As measured, BaZrO3 (Pm-3m) has a smallest direct gap of 5.3 eV (cubic perovskite, Gamma-Gamma). HSE predicts that cubic perovskite BaZrO3 has a computed Eg^dir of 4.98 eV.
As measured, NiWO4 (P2/c) has a smallest direct gap of 3.0 eV (nanostructure, UV-Vis-NIR absorbance). HSE predicts that wolframite NiWO4 (r2SCAN+U relaxed structure) has a computed Eg^dir of 4.11 eV.
In experiments on RbCuZrSe3 (Cmcm), the band gap is 0.95 eV (diffuse reflectance). r2SCANh gives RbCuZrSe3 in Cmcm (on the r2SCAN+rVV10 structure) a computed Eg^dir of 1.02 eV.
When Sr3Cu2Sc2O5S2 (I4/mmm) is measured, the band gap is 3.14 eV (undoped). HLE17 predicts that Sr3Cu2Sc2O5S2 in I4/mmm, tetragonal (r²SCAN-relaxed geometry) has a computed Eg^dir of 2.58 eV.
an optimally tuned hybrid with spin-orbit coupling gives ordered GaSn0.5Ge0.5S3 in Fdd2, orthorhombic (using the r2SCAN-rVV10 relaxed structure) a computed Eg^dir of 2.66 eV.
Experimentally, CdSc2S4 (Fd-3m) has an optical gap of 2.3 eV (spinel, optical absorption). G₀W₀@r2SCAN gives CdSc2S4 in Fd-3m (on the r2SCAN structure) a computed Eg^dir of 2.56 eV.
optB86b-vdW predicts that K2ZnSn2Se6 in P4/ncc has a computed Eg^dir of 1.45 eV.
As measured, SrCu2O2 (I41/amd) has a band gap of 3.3 eV (tetragonal, direct). HSE06 with spin-orbit coupling gives SrCu2O2 in I4_1/amd, tetragonal (r²SCAN-relaxed geometry) a computed Eg^dir of 3.14 eV.
r2SCANh gives calcite-type CoCO3 a computed Eg^dir of 3.60 eV.
Experimentally, Cu2CdSnSe4 (I-42m) has a band gap of 0.9 eV (stannite, 298 K). HSE gives stannite Cu2CdSnSe4 in I-42m, tetragonal (r²SCAN-relaxed geometry) a computed Eg^dir of 0.61 eV.
r2SCANh predicts that BaEu2ZnO5 in Pnma, orthorhombic has a computed Eg^dir of 1.98 eV.
HSE06+D3 predicts that alpha-KYbW2O8 has a computed Eg^dir of 4.88 eV.